Simulation summary

formula & symmetry & case & method & result & experiment \\
\hline
Ag$_{2}$O$_{3}$ & Fdd2, orthorhombic & - & r²SCAN & cell parameter a 10.51 Å; b lattice parameter 12.92 Å; cell parameter along the c axis 3.681 Å; volumetric mass density 7.012 g/cm³; ⟨d$_{NN}$⟩ 1.984 Å; mean separation ⟨d⟩ between silver and its 4 closest neighbors 2.015 Å & a = 10.49, b = 12.869, c = 3.664 Å (diffraction, on the paper's own axes), density = 7.084 g/cm³ \\
cubic SrNbO$_{3}$ & - & - & TASK & electronic DOS in a window of about ±0.4 eV centered on the Fermi energy 0.237 states/eV per atom & - \\
Co$_{6}$AlGa & P4/mmm, tetragonal & 1 + 1 superlattice & PBEsol+DMFT & calculated energy gap 0.00 eV & - \\
monoclinic ordered Ag$_2$SiTe$_{0.5}$S$_{0.5}$Se$_2$ & Cm & 1:1 superlattice & GGA-PBEsol & direction-averaged hole mass m$_{h}$ (harmonic mean) 0.699 mₑ; 50th-percentile optical transition energy 3.880 eV & - \\
CrMoB$_{3}$ & Amm2, orthorhombic & 1 + 1 superlattice & GGA-PBEsol & magnetic moment 0.12 Bohr magnetons per atom & - \\
MoPd$_{2}$ & I4/mmm, tetragonal & - & PBEsol+DMFT & largest screened d-shell local moment in the paramagnetic phase 0.118 Bohr magnetons; maximum equal-time d-shell moment 1.809 Bohr magnetons; ratio of the quasiparticle effective mass to the band mass 1.129 & - \\
ZrVCN & Pmma, orthorhombic & - & PBEsol+DMFT & largest screened d-shell local moment in the paramagnetic phase 0.264 Bohr magnetons; maximum equal-time d-shell moment 1.780 Bohr magnetons; ratio of the quasiparticle effective mass to the band mass 1.306 & - \\
Ta$_{2}$S & P4/nmm, tetragonal & - & HSE06+D3(BJ) & electronic DOS in a window of about ±0.4 eV centered on the Fermi energy 0.371 states/eV per atom & - \\